crystal & symmetry & system & theory & remark & result & measured \\
\hline
BaZnNF & #129 & - & GGA-PBE & doubtful & harmonic average of the effective mass of holes over crystal directions 0.852 m_e & - \\
VAu4 & I4/m & -2.4% biaxial strain in the (110) plane & GGA-PBEsol & - & electronic density of states near the Fermi level (within about 0.2 eV) 0.973 states/eV per atom; spin polarization near E$_F$ 71.20 %; maximum atom-resolved spin moment 1.807 μB & unstrained VAu4 (I4/m): ordered moment = 1 μB (for V, pulsed-field magnetization) \\
NiAs-type CrAs & - & - & r2SCAN meta-GGA & - & electronic density of states near the Fermi level (within about 0.2 eV) 0.489 states/eV per atom; spin polarization near E$_F$ 42.60 %; maximum atom-resolved spin moment 2.896 μB & CrAs (MnP type, Pnma): ordered moment = 1.7 μB (for Cr) \\
Rh2O3 & R-3c & +3% biaxial strain in the (0001) plane, other dimensions held & HSE06 hybrid DFT & - & calculated minimum direct energy gap 2.501 eV & unstrained Rh2O3 (III, Pbca): band gap = 1.2 eV \\